First-principles data

Task: estimate the r²SCAN result for TiNbO$_{4}$ (space group I$\bar{4}$m2) (uniaxially strained by -1.6% along [110]).
Answer: mean transverse strain 0.704 %

Q: What does rev-vdW-DF2 give for Sn$_{2}$ZnSe$_{3}$ (space group I4/mmm)?
A: The energy of formation is -0.41 eV per atom.

Task: estimate the GGA-PBEsol result for PtNi$_{3}$Al$_{4}$ (space group P4/mmm) (uniaxially strained by -3% along [110]).
Answer: lattice constant a 2.834 Å, lattice constant c 12.23 Å, density 8.097 g/cm³, mean distance to the nearest neighbour 2.484 Å, shortest distance from Al to its first shell of neighbours 2.459 Å and longest distance from Al to its first shell of neighbours 2.913 Å

Task: estimate the PET-MAD-S 1.6 (machine-learned potential) result for B$_{2}$NP (space group R3m) (+1% biaxial strain parallel to (0001)) (remark: without LO-TO splitting).
Answer: top optical phonon 1006 cm⁻¹

Q: What does r²SCAN give for Pb$_{3}$HfTi$_{2}$O$_{9}$ (space group P4/mmm)?
A: The theoretical band gap is 1.96 eV.

Q: What does HSE give for sulvanite-type Cu3TaS4 (space group P-43m)?
A: The theoretical band gap is 2.98 eV.
Measurements on it find a band gap of 2.83 eV (powder, optical spectroscopy).

Task: estimate the r2SCAN+rVV10 result for NaMn$_{2}$InTe$_{4}$ (space group I$\bar{4}$2m).
Answer: net moment 0.00 μB per atom

Task: estimate the GGA-PBEsol result for Na3PaF8 (space group I4/mmm) (+1.2% uniaxial strain along [001]).
Answer: static permittivity 6.9

Q: What does GGA-PBE give for TiSiO$_{4}$ (space group Pmn2$_{1}$)?
A: The volume is 9.4 Å³ per atom.

Q: What does BLYP give for InOH (space group Fddd)?
A: The shear modulus (Hill average) is 51.69 GPa and the Young's modulus (Hill average) is 131.6 GPa.

Q: What does GGA-PBEsol give for Ba2In2O5 (space group Pmm2)?
A: The density is 6.485 g/cm³, the mean distance to the nearest neighbour is 2.200 Å, the lattice constant a is 4.111 Å, the lattice constant b is 8.577 Å, the lattice constant c is 4.244 Å and the shortest distance from In to another atom is 2.037 Å.

Task: estimate the r²SCAN result for SnGe$_{4}$SeTe$_{4}$ (space group Cm).
Answer: volume 28.1 Å³ per atom

Task: estimate the GGA-PBEsol result for CdI2-type PdTe$_{2}$ (+1.12% [1$\bar{1}$00]/[0001] shear strain).
Answer: density of states within about 0.2 eV of the Fermi level 0.489 states/eV per atom, energy relative to the unstrained cell 0.127 meV/atom and shear stress 0.232 GPa

Q: What does LDA give for ScFe$_{6}$Ga$_{6}$ (space group Immm)?
A: The density of states within about 0.4 eV of the Fermi level is 0.663 states/eV per atom, the spin polarisation near the Fermi level is -22.64 % and the largest spin moment on one atom is 1.628 μB.

Q: What does GGA-PBE give for B3AsSb2 (space group I-4m2)?
A: The theoretical band gap is 0.72 eV.

Q: What does GGA-PBE give for Al$_{6}$N$_{5}$Sb (space group Cm)?
A: The density of states within about 0.4 eV of the Fermi level is 0.106 states/eV per atom.

Q: What does PET-OMat-S (machine-learned potential) give for Sc2Ti2O7 (space group C2/m) (-0.75% biaxial strain in the (010) plane)?
A: The energy relative to the unstrained cell is 0.902 meV/atom and the mean in-plane stress, positive in tension is -1.479 GPa.

Q: What does GGA-PBEsol give for Pt$_{2}$SiO$_{4}$ (space group Fd$\bar{3}$m)?
A: The volume is 11.3 Å³ per atom.

Q: What does MACE-MPA-0 (machine-learned potential) give for SnSi$_{4}$Ge$_{5}$ (space group Imm2) (+4.5% [001]/[100] shear strain)?
A: The energy relative to the unstrained cell is 6.516 meV/atom and the shear stress is 2.015 GPa.

Task: estimate the GGA-PBE result for IrCoAl$_{2}$ (space group Fm$\bar{3}$m).
Answer: density 9.900 g/cm³, mean distance to the nearest neighbour 2.552 Å, lattice constant a 5.894 Å and mean distance from the Ir site to its 8 nearest neighbours 2.552 Å

Q: What does r²SCAN give for HfZrO$_{4}$ (space group Pmmn) (-1.5% biaxial strain parallel to (001))?
A: The mean electron mass is 1.07 electron masses.

Q: What does GGA-PBEsol give for Mn$_{2}$NF (space group R$\bar{3}$m) (remark: not the ground state)?
A: The net moment is 1.46 μB per atom.

Task: estimate the r²SCAN result for HfTiF8 (space group P2) (remark: doubtful: it includes the strain energy of another functional's geometry).
Answer: energy of formation -3.77 eV per atom

Q: What does PET-OMat-S (machine-learned potential) give for Ag$_{2}$GaAlO$_{4}$ (space group P$\bar{6}$m2) (-0.8% biaxial strain parallel to (10$\bar{1}$0))?
A: The volume is 11.8 Å³ per atom.

Q: What does HSE06@PBE give for 4H-GaSe (uniaxially strained by +1% along [11$\bar{2}$0])?
A: The theoretical smallest direct gap is 1.597 eV.
When GaSe (P63mc) is measured, the band gap is 2.3 eV (film, 3 layers, 77 K, scanning tunnelling spectroscopy).

Q: What does r2SCAN+D3(BJ) give for Mg$_{3}$Bi$_{2}$S$_{2}$Cl$_{8}$ (space group C2/m)?
A: The energy of formation is -1.41 eV per atom.

Q: What does r²SCAN give for Ca$_{3}$LaGe$_{8}$ (space group P$\bar{4}$m2)?
A: The lattice constant a is 4.531 Å, the lattice constant c is 13.85 Å, the density is 4.907 g/cm³, the mean distance to the nearest neighbour is 2.672 Å, the shortest distance from Ca to its first shell of neighbours is 3.170 Å and the longest distance from Ca to its first shell of neighbours is 3.425 Å.

Q: What does GGA-PBEsol give for HfTi7N4 (space group Imm2)?
A: The volume is 12.4 Å³ per atom.

Q: What does LDA give for ScTaCd2As2 (space group F222)?
A: The theoretical band gap is 0.00 eV.

Task: estimate the GGA-PBEsol result for Al5P3As2 (space group I-4m2).
Answer: density 2.929 g/cm³, mean distance to the nearest neighbour 2.394 Å, lattice constant a 3.930 Å, lattice constant c 27.73 Å and mean distance from the Al site to its 4 nearest neighbours 2.405 Å

Task: estimate the GGA-PBEsol result for KAuS (space group Cmcm) (uniaxially strained by -0.8% along [001]).
Answer: volume 26.8 Å³ per atom
Experimentally, unstrained KAuS (Cmcm) has a volume of 26.89 Å³/atom (diffraction).

Q: What does PBE+U give for Cs3LaV2O8 (space group P21/m)?
A: The energy of formation is -2.72 eV per atom.